r2SCAN gives Mn₂Cr₂VSe₆ (R3̄) a theoretical energy band gap of 0.6 eV.
PBE gives BaIBr (Pnma) a theoretical minimum direct band gap of 3.55 eV. In experiments on it, the optical gap is 5.3 eV (78 K).
r2SCAN predicts that layered LiCoO₂ (R3̄m) has a shear modulus G of 102 GPa and a Young's modulus of elasticity of 254 GPa. Experiment gives LiCoO2 (R-3m) a shear modulus of 80 GPa (pulse-echo ultrasound) and a Young's modulus of 198 GPa (pulse-echo ultrasound).
r2SCAN gives LiTlO₂ (P3m1) a heat of formation of -1.2 eV atom⁻¹.
PBE predicts that Ca5Os2N6 (I4/mmm) has a heat of formation of -0.5 eV atom⁻¹.
r2SCAN+rVV10 gives Cs₂AuCl (P4/mmm) a crystallographic density D_x of 5.82 g/cm³, an E_compound − E_competing phases of 8 meV per atom and an E_coh of 2.99 eV atom⁻¹.
r2SCAN gives ordered Cs₀.₂₅Li₀.₇₅N₃ (C2/m) a crystallographic density D_x of 2.23 g/cm³, an E_compound − E_competing phases of 109 meV per atom and an E_coh of 4.03 eV atom⁻¹.
r2SCAN gives NaSr₂Cd (Fm3̄m) a crystallographic density D_x of 3.44 g/cm³, an E_compound − E_competing phases of 55 meV per atom, an E_coh of 1.56 eV atom⁻¹ and a Fermi-level density of states of 1.15 per eV per atom.
r2SCAN predicts that CsAg (Pm-3m) has a volume of 44 Å³/atom.
r2SCAN predicts that β′-AgCd has a crystallographic density D_x of 9.78 g/cm³, an E_compound − E_competing phases of -5 meV per atom, an E_coh of 2.03 eV atom⁻¹ and a Fermi-level density of states of 0.25 per eV per atom.
HSE06 predicts that NaAg3O2 (Ibam) has a theoretical minimum direct band gap of 1.79 eV, a crystallographic density D_x of 6.43 g/cm³ and an E_compound − E_competing phases of -16 meV per atom.
r2SCAN+rVV10 predicts that Be₂As₂O₇ (Pm) has a volume of 10 Å³/atom.
HSEsol predicts that Ag2SnTe2 (P-3m1) has a heat of formation of -0.2 eV atom⁻¹.
GW (G0W0 from r2SCAN) gives Cs₂RbYF₆ (Fm3̄m) a theoretical energy band gap of 10.4 eV.
r2SCAN gives TaCo₂IrH (Pmma) a heat of formation of -0.2 eV atom⁻¹.
PBE predicts that TiTaOs₂ (Pmma) has a crystallographic density D_x of 16.30 g/cm³, an E_compound − E_competing phases of 11 meV per atom, an E_coh of 8.03 eV atom⁻¹ and a Fermi-level density of states of 0.61 per eV per atom.
r2SCAN+rVV10 gives YCuS₂ (R3̄m) a volume of 19 Å³/atom. As measured, YCuS2 (Pnma) has a volume of 21.06 Å³/atom (diffraction).
r2SCAN+rVV10 gives Cs₃(OH)₃·2H₂O (Pm) a heat of formation of -1.4 eV atom⁻¹.
r2SCAN predicts that CrB-type NiB has a discrepancy between the Ni d states below E_F and those of Cu of 0.57 eV.
r2SCAN gives BaAgBi (P-6m2) a shear modulus G of 22 GPa and a Young's modulus of elasticity of 55 GPa.
r2SCAN gives NbB (I4₁/amd) a magnetic moment of 0.0 μ_B/atom.
r2SCAN gives Sr₂LaNbO₆ (Pc) a heat of formation of -3.3 eV atom⁻¹.
r2SCAN predicts that LaCoIn₅ (P4/mmm) has a bulk modulus of 70 GPa.
r2SCAN gives Cs2Mn3S4 (Ibam) a heat of formation of -1.3 eV atom⁻¹.
r2SCAN+rVV10 gives KMn₂NS (I4mm) a maximum altermagnetic spin splitting of 1.71 eV, an average AM spin splitting of 0.586 eV and a stabilization energy of the best altermagnetic state over the best non-altermagnetic state of 2.9 meV per magnetic atom.
r2SCAN+U predicts that FeVSb2O8 (Pmm2) has a magnetic moment of 0.0 μ_B/atom.
r2SCANh gives Rb₂CoPdF₆ (Fm3̄m) a volume of 15 Å³/atom.
r2SCAN gives MgAs₄ (P4₁2₁2) a crystallographic density D_x of 4.58 g/cm³ and an E_coh of 2.94 eV atom⁻¹. When MgAs4 (P41212) is measured, the density is 4.62 g/cm³.
r2SCAN gives Cu₂ZnSnS₄ (I4̄) a volume of 20 Å³/atom. Experiment gives it a volume of 20.02 Å³/atom (293 K, diffraction).
r2SCAN predicts that LuMn5Sb6 (R-3) has a crystallographic density D_x of 7.00 g/cm³, an E_compound − E_competing phases of 68 meV per atom, an E_coh of 3.31 eV atom⁻¹ and a Fermi-level density of states of 0.36 per eV per atom.
AFQMC on cohesion (with the RPA's size correction) gives SrSeO₃ (P2₁/m) an atomisation energy per atom calculated with AFQMC of 4.60 eV atom⁻¹ and a relative correlation contribution to the cohesive energy of 47 %.
r2SCAN gives Mg₂RuH₄ (Cmcm) a crystallographic density D_x of 3.66 g/cm³, an E_compound − E_competing phases of -35 meV per atom and an E_coh of 3.12 eV atom⁻¹.